According to r2SCAN+rVV10, a (110)-oriented SnAlAgSe4 surface in I-4, #82 has a VBM depth below vacuum (semi-local functional) of 5.92 eV and a semilocal EA of 4.29 eV.
According to DFT (r2SCAN), CeRb2Te3O12 in R-3m, #166 has an E_form of -1.72 eV atom⁻¹.
According to DFT (r2SCAN), a (211)-oriented Ni3LaGe2 surface in Imma, #74 (spin polarisation off) has an E_vac − E_F of 3.83 eV.
At the DFT (r2SCAN) level, interstitial B in ScTi2N in Cmmm shows an interstitial boron binding energy of -0.33 eV, a volume change on inserting one B atom of 8.8 Å3 and a net cell magnetic moment change ΔM for one added B atom of 0.00 μ_B.
At the DFT (r2SCAN) level, In2CoLa6 in Amm2, #38 shows a mean atomic volume of 31.5 Å³ per atom.
According to RPBE, a (310)-oriented GaHo5S4 surface in I4/m, #87 has a RPBE E_ads(N2, molecular) of -0.26 eV.
According to DFT (r2SCAN), the (132) surface of GdZn3 in Pnma has an E_vac − E_F of 3.74 eV.
According to DFT (r2SCAN), K4U3O10 in I4/mmm has a D_calc of 6.05 g/cc, an E_hull (compound itself excluded from the hull) of 22 meV atom⁻¹ and a cohesive energy (E_coh) of 5.87 eV atom⁻¹.
According to a Pourbaix diagram (r2SCAN, with tabulated energies of ions and oxides), BiMg7Pr24 in P4/mmm, #123 (pH: 7) has an aqueous decomposition free energy ΔG_pbx at 1.23 V and pH 7 of 8.84 eV atom⁻¹, an atomic fraction lost to dissolution or gas evolution at pH 7 and 1.23 V (excluding O and H) of 100 % and a V(O-containing solid products)/V(parent) at pH 7, E = 1.23 V of 0.0.
At the HSE06 with spin-orbit coupling level, ZnCd2Te2Se in Cmc21, #36 shows a bandgap calculated using HSE06 with SOC of 1.62 eV, a valence-band-edge spin splitting calculated with HSE06 of 0.000 meV, a linear spin-splitting coefficient at the valence band maximum (HSE06) of 0.05 eV Å, a Rashba contribution to the spin texture at the valence band edge (HSE06) of 81 %, a fraction of the valence-band-edge spin texture along a single axis (HSE06) of 90 % and an overall single-axis fraction of the VBM spin texture (HSE06) of 87 %.
According to r2SCAN+rVV10, Mo7TcS16 in Amm2 has a theoretical band gap of 0.24 eV.
At the r2SCAN+rVV10 level, IrSi3P3 in P1, #1 shows a magnetization M of 0.00 μB/atom.